Within LDA, the (100) surface of In2GaTe3 (space group Immm) (8.7 Å film) is found to have an electron work function of 4.8 eV. Within PBEsol, the (100) AlB2N2P surface (space group No. 44) (film thickness 6.7 Å) is found to have an E_vac − E_VBM of 4.2 eV. MoWS2Se2 (space group No. 156) was studied in PBEsol, where its calculated largest energy gap near the Fermi level equals 0.628 eV and its calculated electronic gap between occupied and empty levels equals 0.628 eV. In experiments on MoWS2Se2 (alloy, P63/mmc), the optical gap is 1.74 eV (nanostructure, UV-Vis absorbance). W3S5Se (space group No. 8) was studied in r2SCAN+D3(BJ), where its calculated energy band gap equals 1.1 eV. Within PBEsol, HfTiSi4 (space group F222) is found to have a cell length a of 4.891 angstrom, a lattice constant b of 8.376 angstrom and a unit cell dimension c of 8.683 angstrom. A two-dimensional (2D) nanosheet of hexagonal MoTe2 (2 layers thick) was studied in r2SCAN+rVV10, where its mean distance to the closest neighbouring atom equals 2.720 angstrom, its distance between the outermost atomic planes equals 10.69 angstrom and its average interlayer distance d equals 7.099 angstrom. A neutral carbon vacancy (V(C)) in Ge3Si2C (space group No. 156) (24-atom supercell, referenced to the pure elements) was studied in r2SCAN, where its defect formation enthalpy ΔHf equals -1.7 eV. Within r2SCAN, substitutional oxygen on the nitrogen site (O(N)) (site 7 of 8) in ordered Ge1.5Si1.5N4 (space group No. 6) (on 1 of 16 sublattice sites) is found to have a cell length a of 7.821 angstrom, a lattice constant b of 3.025 angstrom, a unit cell dimension c of 7.864 angstrom, a ⟨dNN⟩ (dopant site, 3-fold coordination) of 1.850 angstrom and a volume change per atom of 1.546 %. A neutral ruthenium vacancy (V(Ru)) in NiRuSi2 (space group No. 4) (supercell size: 32 atoms) was studied in r2SCAN, where its mean radial displacement of the defect's first coordination shell (positive outward) equals -0.064 angstrom and its largest host-atom relaxation distance equals 0.168 angstrom. Within r2SCAN, Ta2O5 (space group No. 55) is found to have a G_Hill of 21.15 GPa and a polycrystalline Young's modulus (Hill) of 47.65 GPa. Measurements on Ta2O5 (phase not stated) find a shear modulus of 58 GPa (effective C44 of textured sputtered film, surface acoustic waves) and a Young's modulus of 144 GPa (film, dual ion beam sputtered, after annealing). Within PBEsol+D3(BJ), the (11-20) CuPt-type In0.5Ga0.5P surface (film thickness 6.0 Å) is found to have an E_vac − E_CBM of 4.9 eV. Within rev-vdW-DF2, a two-dimensional (2D) nanosheet of orthorhombic GeSe (4 layers thick) is found to have a calculated energy band gap of 0.8 eV. As measured, GeSe (Pnma) has a band gap of 1.26 eV (nanostructure, 4 layers, diffuse reflectance). Within LAK, MgNaAs (space group No. 129) is found to have a calculated energy band gap of 2.0 eV. Within RPBE, the (001) pyrite-type RuO2 surface (film thickness 7.2 Å) is found to have an electronic DOS in a window of about ±0.2 eV centered on the Fermi energy of 0.515 states/eV per atom. Within PBEsol, a neutral titanium vacancy (V(Ti)) (site 2 of 2) in Ti2NbHfO8 (space group No. 1) (supercell size: 36 atoms) is found to have a mean radial displacement of the defect's first coordination shell (positive outward) of 0.183 angstrom and a largest host-atom relaxation distance of 0.298 angstrom. Within rev-vdW-DF2, a two-dimensional (2D) nanosheet of MoWSe3Te (space group No. 31) (2 layers thick) (remark: doubtful) is found to have a directionally averaged hole effective mass (harmonic mean) of 2.052 m₀. Bi2Na2S3Te (space group No. 8) was studied in LDA, where its calculated direct band gap equals 1.098 eV. Substitutional zirconium on the scandium site (Zr(Sc)) (site 1 of 2) in ordered Sc0.6In0.4N (space group No. 12) (on 1 of 9 sublattice sites) was studied in PET-MAD-S 1.6 (machine-learned potential), where its energy of substitution equals 0.2 eV. A two-dimensional (2D) nanosheet of VSe2 (space group No. 164) (3 layers thick) was studied in PBE+D3(BJ) (remark: doubtful), where its electronic DOS in a window of about ±0.2 eV centered on the Fermi energy equals 0.639 states/eV per atom and its largest local magnetic moment (spin contribution) equals 0.462 μB. A two-dimensional (2D) nanosheet of SnHfS2Se2 (space group No. 6) (1 ML) was studied in MACE-MPA-0+D3(BJ) (machine-learned potential), where its ΔEf equals -0.9 eV/atom. the (001) Nb5Te4 surface (space group No. 87) (film thickness 3.6 Å) was studied in PBE, where its calculated energy band gap equals 0.0 eV. the (0001) hcp Ru surface (space group No. 194) (film thickness 4.2 Å) was studied in MS2, where its electron work function equals 5.1 eV. Experimentally, it has a work function of 5.4 eV ((0001) face). The (001) surface of rock-salt CaO (space group Fm-3m) (4.8 Å film) was studied in MACE-MPA-0 (machine-learned potential), where its γ_surf equals 0.6 J/m2. Experiment gives CaO (Fm-3m) a mean surface energy of 1.3 J/m². A (010) film of SnSiO4 (about 9 Å thick ({100} on the underlying tetragonal axes)) was studied in HSE06, where its calculated energy band gap equals 3.8 eV. Within PBE, RhCo4 (space group Immm) is found to have a magnetization M of 1.5 μB per atom. Within PBE+D3(BJ), a sheet of tetragonal BiOCl (space group P4/nmm) (1 layer) is found to have a mean distance to the closest neighbouring atom of 2.573 angstrom, a distance between the outermost atomic planes of 5.380 angstrom and a cell length a of 3.866 angstrom. Within PBE, the (10-10) wurtzite BN surface (film thickness 4.4 Å) is found to have a mean distance to the closest neighbouring atom of 1.424 angstrom, a film thickness (nucleus to nucleus) of 4.019 angstrom and a minimum interatomic distance of 1.424 angstrom. Within PBE, substitutional tungsten on the titanium site (W(Ti)) (11-fold site) in Pd3Ti2Si2 (space group No. 160) (on 1 of 8 sublattice sites) is found to have an electronic DOS in a window of about ±0.4 eV centered on the Fermi energy of 0.547 states/eV per atom. Within PBEsol, Ti3ZrS4O4 (space group No. 8) is found to have a mass density of 3.101 g/cm^3, a mean distance to the closest neighbouring atom of 2.024 angstrom, a cell length a of 12.96 angstrom, a lattice constant b of 3.699 angstrom, a unit cell dimension c of 11.31 angstrom and a conventional-cell β of 122.5 deg. Within r2SCAN, TiZr5N6 (space group No. 47) is found to have an electronic DOS in a window of about ±0.4 eV centered on the Fermi energy of 0.350 states/eV per atom. the (010) RbO surface (space group No. 71) (film thickness 11.9 Å) was studied in HSE06@PBE, where its E_vac − E_VBM equals 3.9 eV. The (11-20) surface of MgZnO2 (space group P3m1) (9.8 Å film) was studied in PBE (remark: doubtful: it includes the strain energy of another functional's geometry), where its γ_surf equals 1.3 J/m2.